- chalcostibite copper antimony disulfide, at 2 GPa: PET-OMat-S (machine-learned potential) mean lattice thermal conductivity at 300 K 2.928 W/(m K), mean lattice thermal conductivity at 300 K with a single isotope of each element 2.939 W/(m K); vs expt.: CuSbS2 (Pnma) at ambient pressure: thermal conductivity 1.5 W/(m K) (300 K)
- Al2S3 (aluminium sulfide) in Cc, #9: SOGGA volume 20.9 Å³/atom
- SmYO2Br2 in Imma: r²SCAN+D3(BJ) largest spin moment on one atom 4.863 μB
- PbSe4Sn3 in Cmmm, #65: DFT-r2SCAN density 6.564 g/cm³, mean distance to the nearest neighbour 3.013 Å, lattice constant a 8.571 Å, lattice constant b 12.12 Å, lattice constant c 4.284 Å, mean distance from the Se site to its 6 nearest neighbours 3.030 Å
- MgN2Ta in R-3m, #166: WC density of states within about 0.2 eV of the Fermi level 0.258 states/eV per atom, mean Fermi velocity 6.759 10⁵ m/s
- CrF6GeIn in P3, #143, +1.5% uniaxial strain along [11-20]: TPSSh largest spin moment on one atom 2.847 μB
- LiAcPb2Se4 in I4/mmm: DFT-PBEsol formation energy -1.11 eV/atom
- HgMg3S2Se2 in Pmm2: HLE17 theoretical band gap 2.16 eV